| formula | symmetry | system | functional | remark | result | lab value |
|---|---|---|---|---|---|---|
| tetragonal Hf2N3Ti | I4/mmm | - | r2SCAN | - | net magnetic moment μ 0.00 μB/atom | - |
| tetragonal Ba2CoF6 | I4/mmm | - | r²SCAN+U | - | largest local moment 2.59 μB; saturation magnetisation μ_0M_s 0.00 T; E(lowest non-FM order) − E(FM) -36 meV per magnetic atom | - |
| monoclinic BaPd2Se4 | P21/m | - | r2SCAN | - | volume 25.7 Å³/atom | - |
| triclinic Hg3Mg8RuS12 | P1 | - | HSEsol | - | net magnetic moment μ 0.00 μB/atom | - |
| calcite-type GaBO3 | R-3c | neutral O vacancy | r2SCAN | - | change in total cell magnetization due to one vacancy 0.00 μB | - |
| tetragonal NbW8 | I4/mmm | - | r2SCAN | - | net magnetic moment μ 0.00 μB/atom | - |
| orthorhombic BiO6Pd3 | Cmmm | - | r2SCAN | - | computed band-gap energy 0.00 eV | - |
| orthorhombic CeMgSn | Pnma | (2 1 0)-oriented surface | PBEsol | - | workfunction 3.74 eV | - |
| orthorhombic CGeTa3 | Cmcm | - | r2SCAN | - | crystallographic density D_x 14.35 g/cm³; formation energy ΔE_cp relative to the most competing phases -3 meV/atom; cohesive energy (E_coh) 7.64 eV/atom; total density of states (TDOS) at E_F 0.36 per eV per atom | - |
| KPt6TlB2 | P6/mmm | (11-21) surface | r²SCAN+rVV10 | - | workfunction 3.79 eV | - |
| orthorhombic Cu2GeS2Te | Imm2 | - | a search for surface states (r²SCAN) | a learned potential puts a cut that couldn't be used 0.06 J/m² lower; a narrow gap among heavy atoms, without spin-orbit coupling | computed band gap narrowing due to unoccupied surface states 0.00 eV; computed extent of occupied surface states into the band gap 0.00 eV; computed part of the energy gap E_g taken up by surface states 0.00 eV | - |
| Cs2NaGaF6 | R-3m | - | HSE06 | - | computed band-gap energy 8.75 eV | - |
| monoclinic B2BaS4 | Cc | - | r²SCAN+rVV10 | - | volume 21.0 Å³/atom | volume = 20.99 Å³/atom (diffraction) |
| monoclinic FeGeMn4 | Cm | - | r2SCAN | - | bulk modulus 91 GPa | - |
| orthorhombic AuCsTe | Pmma | gold vacancy (V_{Au}) | r²SCAN+rVV10, against HSE06's band edges | - | acceptor level above the VBM 0.57 eV; ionization energy of the deepest defect level, measured from the nearer band edge 0.57 eV | - |
| ErPdSb | F-43m | - | r2SCAN | - | bulk modulus 101 GPa | - |